Calculations on tetragonal Co8Ga (I4/mmm, tetragonal) with GGA-PBEsol yield an energy of formation of -0.05 eV per atom. Calculations on Hf4MoWSi4 (P4/m) with GGA-PBEsol yield an energy of formation of -0.80 eV per atom. With r²SCAN+D3(BJ)-ATM, we obtain for orthorhombic La3PdGe3 (Imm2, orthorhombic) (remark: doubtful: it includes the strain energy of another functional's geometry) an energy of formation of -0.95 eV per atom. With GAM, we obtain for trigonal Ni2AgAl3 (P3m1, trigonal) (remark: doubtful: it includes the strain energy of another functional's geometry) an energy of formation of -0.14 eV per atom. Calculations on monoclinic Au7Ag3 (C2/m, monoclinic) with HSE06 hybrid DFT (remark: doubtful: it includes the strain energy of another functional's geometry) yield an energy of formation of -0.05 eV per atom. Calculations on triclinic Ba6FeCoC8 (P-1, triclinic) with WC (remark: doubtful: it includes the strain energy of another functional's geometry) yield an energy of formation of 0.03 eV per atom. With PET-MAD-S 1.6 (machine-learned potential), we obtain for monoclinic Ca2AgGaN (P21/m, monoclinic) an energy of formation of -0.65 eV per atom. Calculations on triclinic ordered BiI2.5Br0.5 (P1, triclinic) with rVV10 yield an energy of formation of -0.86 eV per atom. Calculations on orthorhombic FeRh2Al8 (Immm, orthorhombic) with MACE-MPA-0 (machine-learned potential) (remark: not the ground state) yield an energy of formation of -0.53 eV per atom. With GGA-PBEsol, we obtain for monoclinic TaPt2Se5Te (Cm, monoclinic) (remark: doubtful: it includes the strain energy of another functional's geometry) an energy of formation of -0.44 eV per atom. With TM, we obtain for Pt2Al (Pnma) (remark: doubtful: it includes the strain energy of another functional's geometry) an energy of formation of -0.82 eV per atom. In experiments on Pt2Al (Pmma), the formation enthalpy is -264 kJ/mol, or -0.9121 eV/atom (quoted from the de Boer 1988 and Pretorius 1991 compilations). Calculations on orthorhombic Ta2Nb2Pt5 (Immm, orthorhombic) with vdW-DF3-opt1 (remark: doubtful: it includes the strain energy of another functional's geometry) yield an energy of formation of -0.51 eV per atom.